First-principles data

hybrid DFT (HSE06) run on ScSe2 (C2/m) finished: calculated band gap = 0.91 eV
DFT (r2SCAN) run on nickel (Ni) (Pm-3n) finished: calculated band gap = 0.00 eV [measured: Ni (Fm-3m): band gap = 0 eV (a metal, no gap)]
HSE06+D3 run on Li2CdSiSe4 (I-42m) finished: calculated band gap = 3.10 eV
optB86b-vdW run on Tl2O (P-3m1) finished: calculated band gap = 0.50 eV
r²SCAN+rVV10 run on BaSi2 (Fd-3m) finished: calculated band gap = 0.00 eV [measured: BaSi2 (Pnma): band gap = 1.3 eV]
hybrid DFT (HSE06) run on Sr3PtHf2O9 (Cmcm) finished: calculated band gap = 2.65 eV
hybrid DFT (HSE06) run on GaAl3O6 (Imm2) finished: calculated band gap = 5.40 eV [measured: GaAl3O6 (alloy, R-3c): band gap = 7.88 eV (film, XPS energy-loss onset)]
HSE06 with spin-orbit coupling run on MgHgTe2 (Pmc21) finished: calculated band gap = 1.22 eV
hybrid DFT (HSE06) run on LaV3O9 (P2_1/m) finished: calculated band gap = 4.20 eV
r²SCAN+U run on nickel dichromate (NiCr2O7) (P-1) finished: calculated band gap = 2.45 eV
hybrid DFT (HSE06) run on GaHfSe3 (C2/m) finished: calculated band gap = 1.14 eV
hybrid DFT (HSE06) run on Ag3Cu3P2S8 (P1) finished: calculated band gap = 2.39 eV [measured: Ag1.5Cu1.5PS4 (alloy, Pmn21): band gap = 2.37 eV (diffuse reflectance)]
hybrid DFT (HSE06) run on MgAlB6 (Cmce) finished: calculated band gap = 1.07 eV
DFT (r2SCAN) run on CaLaNi4 (F-43m) finished: calculated band gap = 0.00 eV
DFT (PBEsol) run on Sc3Zn2AlN (Fd-3m) finished: calculated band gap = 0.00 eV
DD-r²SCANH with spin-orbit coupling run on SbI3Br2Cl6 (P-1) finished: calculated band gap = 2.94 eV